First-principles data

1. tetragonal Au5In in #123, Pb_In, 1/4 substitution: r2SCAN lattice constant a 3.633 Å, lattice constant c 8.539 Å, mean distance from the doped site to its 10 nearest neighbours 2.997 Å, change in volume per atom 1.725 %
2. orthorhombic Hf2Zr2SiC2 in #63: PBEsol formation energy -0.85 eV per atom
3. monoclinic Ga7P4Sb3 in #8, neutral Va_Sb (site 2 of 3), 42-site supercell, all Δμ = 0 relative to the elemental phases: r2SCAN (remark: doubtful) formation energy 2.50 eV
4. CdI2-type hafnium(IV) sulfide, two-dimensional (2D) nanosheet, 1-layer slab: r2SCAN+D3(BJ) mean electron effective mass 0.45 electron masses
5. orthorhombic TiV2WN2 in #44, (010)-oriented surface, 8.4 Å thick film: v2-sregTM work function 3.90 eV
6. Nb3SBr7 in P3m1, sheet, 2 layers: r2SCAN+D3(BJ) cleavage energy 0.35 J/m²
7. tetragonal Zr2MoAu in #123, (110)-oriented surface, 9.6 Å thick film: r2SCAN+SOC (remark: doubtful: it includes the strain energy of another functional's geometry) surface energy 1.86 J/m²
8. tetragonal CaNiCuSi2 in #119, neutral Va_Cu, 25-atom simulation cell: r2SCAN mean outward shift of the defect site's first shell of neighbours -0.157 Å, largest shift of a host atom 0.184 Å
9. Ti2MnFePt2Ga2 in P-4m2, Ag substituting for Pt (site 2 of 2), 1 in 8: r2SCAN (remark: doubtful) lattice constant a 4.317 Å, lattice constant c 6.256 Å, mean distance from the doped site to its 8 nearest neighbours 2.668 Å, change in volume per atom 0.484 %
10. orthorhombic bismuth selenide iodide (BiSeI) in #62: PBEsol volume 32.0 Å³ per atom [measured: volume = 32.34 Å³/atom (293 K, diffraction)]
11. monoclinic In7AlP2Sb6 in #6, Ti_In (site 3 of 7), 1/14 substitution: r2SCAN lattice constant a 8.939 Å, lattice constant b 4.466 Å, lattice constant c 12.70 Å, mean distance from the doped site to its 4 nearest neighbours 2.684 Å, change in volume per atom -0.820 %
12. orthorhombic Fe2Pt3Al in #65, (010)-oriented surface, 11.7 Å thick film: r2SCAN (remark: doubtful: it includes the strain energy of another functional's geometry) surface energy 1.96 J/m²
13. Ta2VMo3 in P4/mmm, (101) surface, 9.0 Å film: r2SCAN+SOC density of states within about 0.2 eV of the Fermi level 0.828 states/eV per atom
14. Ti5Pt3 in Cmmm, neutral Ti vacancy (site 1 of 3), 32-atom cell, Pt-rich: r2SCAN+SOC (remark: doubtful: it includes the strain energy of another functional's geometry) formation energy 1.05 eV
15. rhombohedral BaAu3Si in #160, (11-20)-oriented surface, 16.9 Å thick film: PBEsol (remark: doubtful: the cells may differ in a second way, such as a distortion that only some of them made, so their differences needn't come from the stated change) surface energy 0.90 J/m²
16. L12 CrPt3 in Pm-3m, (311) surface, 7.0 Å film: HSE06 (remark: doubtful: the result may have an error that comes from the set-up or the analysis) largest spin moment on one atom 3.564 μB
17. MoIr2Co in I4/mmm: HSE06 calculated band gap 0.00 eV
18. orthorhombic NaCaClBr2 in #63, Se_Br, 1/12 substitution: HSE06+SOC calculated widest gap near the Fermi level 2.592 eV, calculated gap between filled and empty levels 2.266 eV, net spin moment of the cell 0.977 μB, largest spin moment on one atom 0.505 μB, largest orbital moment on one atom, in size 0.016 μB
19. YO2 in C2/m, (010) surface, 9.3 Å film: HISS electron affinity 0.97 eV
20. tetragonal Ta8V in #139, (100)-oriented surface, 9.7 Å thick film: HISS calculated band gap 0.00 eV
21. D019 Ti3Sn in #194, (10-11)-oriented surface, 10.3 Å thick film: HISS (remark: doubtful: it includes the strain energy of another functional's geometry) surface energy 2.06 J/m²
22. MgZrAuAg in F-43m: OFR2 density of states within about 0.4 eV of the Fermi level 0.486 states/eV per atom
23. open-framework Si (Si24) in Cmcm: r2SCAN lattice constant a 3.829 Å, lattice constant b 10.71 Å, lattice constant c 12.68 Å [measured: a = 3.815, b = 10.684, c = 12.628 Å (single crystal, 100 K, single-crystal X-ray diffraction, on the paper's own axes)]
24. orthorhombic TaMoSe4 in #51, two-dimensional (2D) nanosheet, thickness of 3 layers: rVV10 work function 5.57 eV